First-principles data

We ran PET-OMat-S (machine-learned potential) on BTaO4 (space group F-43m) and found that its atomic volume is 18.7 Å3/atom. As measured, BTaO4 (I41/amd) has a volume of 8.82 Å³/atom (diffraction).
When Na4ZnP2 (space group R-3m, No. 166) is calculated with HSE06, the atomic volume is 25.2 Å3/atom.
We ran r²SCAN on La2AlInO6 (space group R-3, No. 148) and found that its atomic volume is 12.5 Å3/atom.
When Li2NaZnF6 (space group I4/m, No. 87) is calculated with r²SCAN, the atomic volume is 12.0 Å3/atom.
When GaAl3As2Sb2 (space group P3m1, No. 156) is calculated with MS-B86bl, the atomic volume is 26.6 Å3/atom.
When Zr3Mo3N4 (space group R32, No. 155) is calculated with PET-OMAD-S (machine-learned potential), the atomic volume is 12.4 Å3/atom.
We ran HISS on SrIrF6 (space group R-3, No. 148) and found that its atomic volume is 19.8 Å3/atom.
When Cd2MgHg2ZnS6 (space group Cm, No. 8) (-3% biaxial strain parallel to (001)) is calculated with PET-OMAD-S (machine-learned potential), the atomic volume is 22.9 Å3/atom.